Formula, Space group, System, Functional, Remark, Result, measured
NiBa3O4, R-3c, "S atom occupying an O lattice site (SO) (next to 6 Ba), 1/16 substitution", mBEEF, -, theoretical widest DOS gap near the Fermi level EF 1.527 eV; theoretical ε(lowest unoccupied) − ε(highest occupied) 1.527 eV, -
Ag3PSe4, Pmn21, "Ge atom occupying a P lattice site (GeP), 1/4 substitution", HSE06, -, theoretical widest DOS gap near the Fermi level EF 1.384 eV; theoretical ε(lowest unoccupied) − ε(highest occupied) 0.000 eV, -
wolframite-type ScNbO4, P2/c, "Pb substituting for Sc, 1 in 4", BLYP, -, theoretical widest DOS gap near the Fermi level EF 1.708 eV; theoretical ε(lowest unoccupied) − ε(highest occupied) 0.000 eV, "ScNbO4 (P2/c): optical gap 4.8 eV (from a fit with excitons, not a Tauc plot, at room temperature, by diffuse reflectance, on a powder)"
lithium metaaluminate, I41/amd, -, revTPSS, -, theoretical widest DOS gap near the Fermi level EF 6.336 eV; theoretical ε(lowest unoccupied) − ε(highest occupied) 6.336 eV, -
Cd5S2Se2Te, P1, "neutral Te-on-Se antisite defect (TeSe) (site 2 of 2), 30-atom simulation cell", PBEsol, -, theoretical widest DOS gap near the Fermi level EF 0.375 eV; theoretical ε(lowest unoccupied) − ε(highest occupied) 0.375 eV, -
TaAg3SSe3, R3m, "Pb atom occupying an Ag lattice site (PbAg), 1/12 substitution", rev-vdW-DF2, -, theoretical widest DOS gap near the Fermi level EF 1.223 eV; theoretical ε(lowest unoccupied) − ε(highest occupied) 0.089 eV, -
B-V2O5, C2/c, "Hf substituting for V, 25% Hf", GW (G₀W₀@r2SCAN), doubtful, theoretical widest DOS gap near the Fermi level EF 1.591 eV, undoped V2O5 (Pmmn): band gap 2.3 eV
NbTaAl2O8, Cm, "Sn atom occupying an Al lattice site (SnAl) (site 1 of 2), 1/8 substitution", HSE06, "doubtful: the cells may be in different spin or electronic states, so their differences needn't come from the stated change", theoretical widest DOS gap near the Fermi level EF 4.495 eV; cell spin magnetic moment 0.000 μ_B; maximum site-projected spin moment 0.242 μ_B, -
Sc2Ba3Sb4, C2/m, -, B3LYP, -, theoretical widest DOS gap near the Fermi level EF 0.922 eV; theoretical ε(lowest unoccupied) − ε(highest occupied) 0.922 eV, -
SrWO4, C2/c, -, PBE0-1/3, -, theoretical widest DOS gap near the Fermi level EF 7.815 eV; theoretical ε(lowest unoccupied) − ε(highest occupied) 7.815 eV, -
CdK2GeO4, I-4, "Pb atom occupying a Ge lattice site (PbGe), 1/4 substitution", DD-RSH-CAM, -, theoretical widest DOS gap near the Fermi level EF 5.246 eV; theoretical ε(lowest unoccupied) − ε(highest occupied) 5.246 eV, -
Al5Ga3As8, Pm, "Cd atom occupying an Al lattice site (CdAl) (site 2 of 5), 1/10 substitution", HSE06, -, theoretical widest DOS gap near the Fermi level EF 1.670 eV; theoretical ε(lowest unoccupied) − ε(highest occupied) 0.000 eV, -
double perovskite PtCoLa2O6, -, -, HSE06, -, theoretical widest DOS gap near the Fermi level EF 3.537 eV; theoretical ε(lowest unoccupied) − ε(highest occupied) 3.537 eV; maximum site-projected spin moment 2.661 μ_B, "ordered moment 2.8 μB (monoclinic double perovskite, for Co, 12 K, neutron powder diffraction)"
Zn2AlNO2, Cmc21, "Cu substituting for Zn, 1 in 12", HSE06, doubtful, theoretical widest DOS gap near the Fermi level EF 2.589 eV, -
KH3Cu2S2O10, C2/m, "Au atom occupying a Cu lattice site (AuCu), 1/4 substitution", WC, -, theoretical widest DOS gap near the Fermi level EF 2.813 eV; theoretical ε(lowest unoccupied) − ε(highest occupied) 0.000 eV, -
W5S7Se3, Cm, "Te atom occupying a Se lattice site (TeSe) (site 3 of 3), 1/9 substitution", rVV10, -, theoretical widest DOS gap near the Fermi level EF 0.910 eV; theoretical ε(lowest unoccupied) − ε(highest occupied) 0.910 eV, "WS1.4Se0.6 (alloy, P63/mmc): optical gap 1.81 eV (1 layer, micro-photoluminescence peak)"
K2NiF4-type C2S, -, "Pb atom occupying a Si lattice site (PbSi), 1/5 substitution", rev-vdW-DF2, -, theoretical widest DOS gap near the Fermi level EF 3.331 eV; theoretical ε(lowest unoccupied) − ε(highest occupied) 3.331 eV, -
AgPdO2, C2/m, "neutral O-site vacancy (VO) (3-fold site), 24-atom simulation cell", TPSSh, -, theoretical widest DOS gap near the Fermi level EF 0.644 eV; theoretical ε(lowest unoccupied) − ε(highest occupied) 0.644 eV, -
cesium uranyl tetrachloride, C2/m, -, HSE06, -, theoretical widest DOS gap near the Fermi level EF 4.291 eV; theoretical ε(lowest unoccupied) − ε(highest occupied) 4.291 eV, -
B5P3AsSb, R3m, "Ge atom occupying a P lattice site (GeP) (site 3 of 3), 1/12 substitution", HSE06, -, theoretical widest DOS gap near the Fermi level EF 0.984 eV; theoretical ε(lowest unoccupied) − ε(highest occupied) 0.000 eV, -
tetragonal SrTiO3, I4/mcm, "Lu substituting for Ti, 1 in 8", HSE06, -, theoretical widest DOS gap near the Fermi level EF 3.124 eV; theoretical ε(lowest unoccupied) − ε(highest occupied) 0.000 eV; maximum site-projected spin moment 0.092 μ_B, "undoped SrTiO3 (perovskite, I4/mcm): band gap 3.22 eV (single crystal, 8 K, photoluminescence)"
InTlK2O4, P2/m, -, DD-r2SCANH, -, theoretical widest DOS gap near the Fermi level EF 3.505 eV; theoretical ε(lowest unoccupied) − ε(highest occupied) 3.505 eV, -
zircon-type ScVO4, I41/amd, "Au substituting for Sc, 1 in 6", HSE06, -, theoretical widest DOS gap near the Fermi level EF 2.460 eV; theoretical ε(lowest unoccupied) − ε(highest occupied) 2.460 eV, "undoped ScVO4 (I41/amd): optical gap 3.49 eV (77 K, lowest band of the luminescence excitation spectrum)"
Ca7CuPt2O12, C2, "Cl substituting for O (site 3 of 6), 1 in 24", HSE06, doubtful, theoretical widest DOS gap near the Fermi level EF 2.440 eV, -